Computed values

Crystal, Symmetry, System, Functional, Remark, top zone-centre optical mode [cm^-1], observed
trigonal Bi2HgPb, "P3m1, no. 156", -, PET-MAD-S 1.6 (machine-learned potential), without LO-TO splitting, 122, -
trigonal Br2IK3, "P-3m1, no. 164", -, DFT (PBE), without LO-TO splitting, 136, -
rhombohedral AgHf2IrSn2, "R3m, no. 160", -, DFT-LDA, without LO-TO splitting, 192, -
zircon LuO4V, -, uniaxial strain ∥ [001]: +4.5%, PET-OMat-S (machine-learned potential), without LO-TO splitting, 868, unstrained LuO4V (I41/amd): highest zone-centre phonon 899 cm⁻¹ (Raman)
cubic CN3Ti4, "Pm-3m, no. 221", pressure: 5 GPa, GFN1-xTB (tight binding), without LO-TO splitting, 555, -
ZnTe, P63mc, -, Stillinger-Weber (force field), without LO-TO splitting, 280, "ZnTe (zinc blende, F-43m): highest zone-centre phonon 177 cm⁻¹ (single crystal, 300 K, off-resonance Raman)"
B1 FK, -, (001) in-plane biaxial strain of +2.4%, PBEsol+D3(BJ), without LO-TO splitting, 227, unstrained FK (Fm-3m): highest zone-centre phonon 185.8 cm⁻¹
ScInYGaN4, P2/m, -, PET-OMat-S (machine-learned potential), without LO-TO splitting, 607, -
cubic CoNbPb, "F-43m, no. 216", (110) in-plane biaxial strain of +3%, DFT (PBEsol), without LO-TO splitting, 236, -
hexagonal AlHf4N3, "P6_3/mmc, no. 194", -, MACE-MPA-0 (machine-learned potential), without LO-TO splitting, 477, -
tetragonal Ca2I3PSn, "P4/mmm, no. 123", -, PET-OMat-S (machine-learned potential), without LO-TO splitting, 186, -
rhombohedral GaInO3, "R3c, no. 161", "+1.6% (0001) biaxial strain, out-of-plane dimension fixed", DFT (PBEsol), without LO-TO splitting, 599, -
orthorhombic O4SiSn, "Cmmm, no. 65", (001) in-plane biaxial strain of -0.5%, DFT (PBEsol), without LO-TO splitting, 838, -
ScLuAl2O6, P4/mmm, -, SevenNet-0 (machine-learned potential), without LO-TO splitting, 880, -
trigonal GeSi3, "P3m1, no. 156", "+2.4% (0001) biaxial strain, out-of-plane dimension fixed", PET-OMat-S (machine-learned potential), without LO-TO splitting, 455, "Si0.75Ge0.25 (diamond-type random alloy, Fd-3m): highest zone-centre phonon 502 cm⁻¹ (film, 300 K, Raman scattering)"
monoclinic Al4As6Ga3P, "Cm, no. 8", -, PET-MAD-S 1.6 (machine-learned potential), without LO-TO splitting, 406, -
trigonal CdMoO6Si, "P312, no. 149", uniaxial strain ∥ [1-100]: +1.2%, DFT (PBEsol), without LO-TO splitting, 778, -
trigonal As2In6P3Sb, "P31m, no. 157", (0001) in-plane biaxial strain of +2%, DFT (PBE), without LO-TO splitting, 283, -
hexagonal Be, "P6_3/mmc, no. 194", "+1.6% (0001) biaxial strain, out-of-plane dimension fixed", DFT (PBE), doubtful; without LO-TO splitting, 777, -
trigonal N3Sc2Y, "P-3m1, no. 164", -, SevenNet-l3i5 (machine-learned potential), without LO-TO splitting, 614, -
2H-Ag, -, uniaxial strain ∥ [0001]: +1%, EAM (force field), without LO-TO splitting, 160, -
trigonal SSe4TeZn6, "P3m1, no. 156", -, Stillinger-Weber (force field), without LO-TO splitting, 426, -
orthorhombic NbO4Zr, "Pmc2_1, no. 26", -, MACE-MPA-0 (machine-learned potential), without LO-TO splitting, 562, -
rhombohedral Al2As5BIn2, "R3m, no. 160", -, PET-MAD-S 1.6 (machine-learned potential), without LO-TO splitting, 625, -
hexagonal Ge3Si, "P6_3mc, no. 186", -, GFN1-xTB (tight binding), without LO-TO splitting, 323, -
orthorhombic HgMgSeTe, "Pmm2, no. 25", -, PBE+D3, without LO-TO splitting, 281, -
C11b CuHf2, -, "+1.6% (001) biaxial strain, out-of-plane dimension fixed", SevenNet-l3i5 (machine-learned potential), without LO-TO splitting, 145, -
monoclinic AsGa6P2Sb3, "Pm, no. 6", -, DFT (PBEsol), without LO-TO splitting, 338, -
orthorhombic AsCoPdSb, "Pmm2, no. 25", -, SevenNet-l3i5 (machine-learned potential), without LO-TO splitting, 255, -
tetragonal AlTc2, "I4/mmm, no. 139", uniaxial strain ∥ [001]: -2.25%, optB88-vdW, without LO-TO splitting, 333, -
cubic BSc3Sn, "Pm-3m, no. 221", uniaxial strain ∥ [111]: -1%, PET-OMat-S (machine-learned potential), without LO-TO splitting, 499, -
monoclinic B3In4P7, "Cm, no. 8", -, PET-OMat-S+D3(BJ) (machine-learned potential), without LO-TO splitting, 704, -